With GW (G0W0@PBE), we obtain for SnSiC$_2$ (P3m1, no. 156) (on the lattice of PbSiC2) a calculated band-gap energy of 1.63 eV.

With HSE06@PBE, we obtain for In3GaSe2S2 (P3m1) (+4.5% biaxial strain in the (0001) plane, other dimensions held) (remark: doubtful: the step to a band edge, which was taken from another method's bands, may not hold here) a calculated band-gap energy of 0.00 eV.

Calculations on Ba$_2$TaIrO$_6$ (P4/mmm, no. 123) (+4.5% biaxial strain in the (001) plane) with TPSS yield a calculated band-gap energy of 0.00 eV.

Experiment gives MgSc2S4 (Fd-3m) a band gap of 3.0 eV (powder, 300 K, optical). Calculations on MgSc$_2$S$_4$ thiospinel (started as I41/amd) with HSE yield a calculated band-gap energy of 2.62 eV.

With B3LYP, we obtain for Si$_2$GeO$_6$ (C2, no. 5) (+0.8% biaxial strain in the (001) plane) a calculated band-gap energy of 7.03 eV.

With GGA-PBEsol, we obtain for LiMg2 (P63/mmc) (+2% uniaxial strain along [0001], other dimensions held) a calculated band-gap energy of 0.00 eV.

Calculations on In$_2$GaAlSb$_4$ (Pmm2, no. 25) with PBE0@PBE yield a calculated band-gap energy of 1.54 eV.

With HSE03, we obtain for SnC (P6$_3$mc, no. 186) (+3% uniaxial strain along [1-100]) a calculated band-gap energy of 1.38 eV.